PBEsol0 gives GaAl2N3 (space group P3m1) a calculated band gap of 4.91 eV. Measurements on GaAl2N3 (alloy, P63mc) find a band gap of 4.87 eV (film, optical transmittance and reflectance). PBE0 predicts that TiSe₂O₆ (space group P2₁/c, no. 14) has a calculated band gap of 4.68 eV. PBE0@PBE gives Li₄NH (space group I4₁/a, no. 88) (-1% biaxial strain in the (100) plane) a calculated band gap of 3.72 eV. PBE0 gives GaAlSb2 (space group P3m1) a calculated band gap of 1.26 eV. GGA-PBEsol gives Co₆HfZr₂Si₆ (space group C2/m, no. 12) (+1.6% biaxial strain in the (001) plane, other dimensions held) a calculated band gap of 0.00 eV. optB86b-vdW predicts that pyrite-type PdSe₂ (+1.5% biaxial strain in the (110) plane) has a calculated band gap of 0.00 eV. As measured, unstrained PdSe2 (layered pentagonal, Pbca) has a band gap of 0.5 eV (optical transmission and reflection). HSE predicts that a sheet of MoS2 has a calculated band gap of 2.36 eV. GW (G0W0 from PBE) gives CaMgF₄ (space group Cmmm, no. 65) (+3.6% uniaxial strain along [100]) a calculated band gap of 10.46 eV.